Simulation summary

Compound, Space group, System, Method, Remark, Theoretical minimum vertical band gap [eV], measured
KHSeO3, P-1, -, HISS, -, 6.718, -
CaHOAt, #12, -, TM, -, 2.777, -
CuBaPS4, #82, -, DFT (PBEsol), -, 2.003, -
ReSTe, #2, "nanosheet, 1-layer", HSEsol, -, 1.665, -
Ca5SrO6(010), #12, 15.4-Å-thick slab, hybrid DFT (HSE06), -, 3.322, -
Cu2BaSb2Se6(010), #2, 13.6-Å-thick slab, hybrid DFT (HSE06), -, 1.358, -
MoWS4, #35, "nanosheet, layer count 4", HSEsol, -, 2.159, "bulk MoWS4 (alloy, P63/mmc): smallest direct gap = 1.85 eV (photoluminescence)"
Li2RaGeSe4, I-42m, "(100) surface, 7.0 Å film", MS0, -, 2.573, -
SnMgBaAs2(100), #36, 9.1-Å-thick slab, N12-SX, -, 0.791, -
Ti2N2S, #36, -, optB88-vdW, -, 1.297, -
ScSCl, #59, "nanosheet, 1-layer", r²SCAN+D3(BJ), -, 2.522, -
ZrMgN2(101), #141, 8.0-Å-thick slab, HISS, -, 3.247, -
discandium trisulfide, #15, -, hybrid DFT (HSE06), -, 2.106, Sc2S3 (Fddd): band gap = 2.8 eV
CrSc2H6(111), #225, 11.2-Å-thick slab, hybrid DFT (HSE06), -, 1.615, -
CdMgS2(010), #59, 15.9-Å-thick slab, MS2, -, 1.811, -
calcium carbonate-IIIb, #2, -, hybrid DFT (HSE06), -, 7.043, -
SnMgSr(001), #62, 4.4-Å-thick slab, DFT (PBEsol), -, 0.707, -
Al2Ga3NP4, -, "(010) surface slab, roughly 8 angstroms thick, using the ordered phase's crystallographic axes, outermost phosphorus atoms replaced by arsenic", HSEsol, -, 2.229, -
Ga5NP3As(11-20), #160, 5.6-Å-thick slab, HISS, -, 1.491, -
Cd5Se4Te(100), #82, 19.5-Å-thick slab, DFT-LDA, -, 0.486, "CdSe0.8Te0.2 (alloy, P63mc): band gap = 1.56 eV (film, optical absorption)"
strontium zincate(010), #62, 6.6-Å-thick slab, DFT (r2SCAN), -, 2.100, "SrZnO2 (Pnma): band gap = 3.95 eV (nanostructure, optical absorption edge)"
alpha-cristobalite SiO2, P41212, -, GW (G0W0 from r²SCAN), -, 8.723, "SiO2 (P42/mnm): optical gap = 8.75 eV (single crystal, 290 K, optical absorption threshold)"
ScSb3Se4Te2, #8, "nanosheet, layer count 2", hybrid DFT (HSE06), -, 0.560, -
Pb3SSeTe(110), #12, 12.4-Å-thick slab, HISS, -, 1.604, -
TaBa2RbO5(100), #71, 8.1-Å-thick slab, hybrid DFT (HSE06), -, 3.454, -
CuBaAs, #109, -, optB88-vdW, doubtful: the gap is so narrow that the bands may be crossed or inverted, 0.174, -
CaSrNCl(11-20), #160, 3.7-Å-thick slab, hybrid DFT (HSE06), -, 1.672, -
MgBaPF(100), #129, 8.6-Å-thick slab, hybrid DFT (HSE06), -, 2.203, -
Mg2BN2Br, -, "(010) film, about 10 Å thick, with Ga for the outermost B", hybrid DFT (HSE06), -, 3.024, -
AlGaIn2Se6, #15, -, r²SCAN+rVV10, -, 1.021, -
SnGe4SSe4(11-20), #160, 3.9-Å-thick slab, GW (G0W0 from r²SCAN), -, 2.316, -
Al2In2PSb3(010), #8, 6.6-Å-thick slab, hybrid DFT (HSE06), -, 0.903, -